Computed values

The neutral As vacancy (VAs) in a sheet of As₂Se₃ (30-atom host supercell) was studied in HSEsol (remark: doubtful), where its EA equals 4.47 eV. Br₃Cl₃Cs₂Sn₂ (space group Amm2, #38) was studied in HSE06@PBE, where its calculated energy band gap equals 1.70 eV. When CsSnCl1.5Br1.5 (alloy, Pm-3m) is measured, the band gap is 2.26 eV (diffuse reflectance). The neutral Ge vacancy (VGe) in CGeSi₂ (space group Pmm2, #25) (relative to the pure elements, supercell of 32 atoms) was studied in DFT-LDA (remark: doubtful: it includes the strain energy of another functional's geometry), where its E_form equals 0.95 eV. Within PBE0@PBE, β-Ge₃N₄ (0001) (6.2 Å thick film) is found to have a calculated E_g^dir of 2.843 eV. HfO₄V (010) (space group Pc, #7) (9.9 Å thick film) was studied in DFT (PBE), where its mean nearest-neighbour (NN) spacing equals 1.870 Å, its slab thickness between the outermost nuclei equals 9.393 Å and its min. internuclear distance equals 1.731 Å. Within DFT (PBEsol), SSe₄Sn₅ (11-20) (space group R-3m, #166) (4.2 Å thick film) is found to have a valence band maximum below the vacuum level of 4.82 eV. Within PET-OMat-S (machine-learned potential), the (0001) surface of La3Sc (space group P63/mmc) (8.5 Å film) is found to have a surface energy γ of 0.66 J m-2. Within DFT (PBE), CNNb₂ (space group R-3m, #166) (remark: doubtful: it includes the strain energy of another functional's geometry) is found to have a ΔH_f of -0.87 eV atom⁻¹. EuTe (001) (space group Fm-3m, #225) (15.9 Å thick film) was studied in DFT (PBEsol), where its surface energy γ equals 0.41 J m-2. Mg16In2Al3Sn3 (space group C2) (close pair) was studied in PET-MAD-S 1.6 (machine-learned potential), where its defect–defect interaction energy (negative if attractive) equals 0.085 eV. Within DFT (PBEsol), InN₂Y (space group P4/mmm, #123) (remark: doubtful) is found to have a DOS within ~0.2 eV of E_F of 0.038 states/eV per atom. The neutral Zn vacancy (VZn) in OZn (space group F-43m, #216) (32-site supercell, μ_O at the O-rich limit) was studied in DFT (PBEsol), where its E_form equals 2.47 eV. The neutral Te vacancy (VTe) in NbS₂TaTe₂ (space group P-6m2, #187) (relative to the pure elements, supercell of 24 atoms) was studied in DFT-LDA, where its E_form equals 1.55 eV. Neutral B at an interstitial site (Bᵢ) in HfN₄TiZr₂ (space group R3m, #160) (32-atom host supercell) was studied in r2SCAN meta-GGA, where its DOS within ~0.4 eV of E_F equals 0.329 states/eV per atom. A Cl-for-O substitution (ClO) in calcite-type BCrO₃ (x_Cl = 8.33%) was studied in DFT (PBEsol), where its a equals 4.680 Å, its unit cell dimension c equals 14.77 Å, its average distance from the dopant site to its nearest neighbor equals 1.832 Å and its change in average atomic volume equals 9.045 %. Ba3SrZr4O12 (space group Im-3m) was studied in r2SCAN meta-GGA, where its calculated energy band gap equals 3.72 eV. Within rev-vdW-DF2, an As-for-Te substitution (AsTe) (site 2 of 3) in MoSeTe₃W (space group P3m1, #156) (1-in-12 replacement) (remark: doubtful) is found to have a substitutional energy of 0.64 eV. Within r2SCAN meta-GGA, K₈SSe₃ (space group Pm-3m, #221) is found to have an average volume per atom of 36.8 A^3/atom. Within DFT (PBEsol), a thin (110)-oriented layer of InN₂Sc (~9 Å thick ({100} of the parent cubic lattice), outermost Sc replaced by Y) is found to have a mean nearest-neighbour (NN) spacing of 2.253 Å, a thickness between the outermost atoms of 7.082 Å and a shortest interatomic distance between a substituted site and the remainder of the film of 2.286 Å. Within DFT-LDA, As₃Ga₅P₂ (100) (space group Imm2, #44) (7.9 Å thick film) (remark: doubtful: it includes the strain energy of another functional's geometry) is found to have a surface energy γ of 0.87 J m-2. Within PET-OMat-S (machine-learned potential), neutral Al on the Mo site (AlMo) in AlCMoTi (space group P-6m2, #187) (relative to the pure elements, supercell of 32 atoms) is found to have an E_form of 1.33 eV. ThGeO4 (space group I41/amd) was studied in DFT (PBEsol), where its average volume per atom equals 14.3 A^3/atom. Measurements on it find a volume of 14.24 Å³/atom (diffraction). Within DFT (PBE), Bi2FeRuO6 (space group R3) (remark: doubtful: the cell and its end members may not have kept one structure) is found to have a ΔH_mix relative to BiRuO₃ (R3c) and BiFeO₃ (R3c) of -15.96 meV/atom. Within optB88-vdW, HfSe₃TeZr (space group P2₁/m, #11) (remark: doubtful: it includes the strain energy of another functional's geometry) is found to have a ΔH_f of -1.29 eV atom⁻¹. Within DFT (PBE), VFe2Al (space group Immm) (under +2% of biaxial strain in the (110) plane) is found to have a calculated HOMO-LUMO gap of 0.000 eV. C₂SiV (11-20) (space group R3m, #160) (6.2 Å thick film) was studied in DFT (PBEsol) (remark: doubtful), where its DOS within ~0.2 eV of E_F equals 0.331 states/eV per atom. Within DFT (PBE), the (100) surface of CuGaS2 (space group Pmn21) (5.7 Å film) is found to have a valence band maximum below the vacuum level of 5.34 eV. Within DFT (PBE), AuCu₂Hg₂I₈Na (space group F222, #22) is found to have a harmonic mean of the directional hole effective masses of 0.496 m0 and a ΔH_mix relative to AuCuHgI₄ (P222) and NaCuHgI₄ (P222) of 5.827 meV/atom. NbScSi₂ (010) (space group Pmc2₁, #26) (5.2 Å thick film) was studied in r2SCAN meta-GGA, where its surface energy γ equals 2.04 J m-2. Within DFT-LDA, a thin (010)-oriented layer of MoTi (~9 Å thick ({110} of the parent cubic lattice), outermost Ti replaced by Nb) is found to have an electron work function of 4.93 eV. Within PET-MAD-S 1.6 (machine-learned potential), Cu₄TiW₃ (space group I4mm, #107) is found to have a ΔH_f of 0.22 eV atom⁻¹. Within DFT (PBE), GeSi3 (space group R-3) is found to have an a of 9.571 Å, a unit cell dimension c of 5.836 Å, a ρ_calc of 3.376 g/cc, a mean nearest-neighbour (NN) spacing of 2.371 Å and an average nearest-neighbor distance around Ge (CN = 4) of 2.469 Å.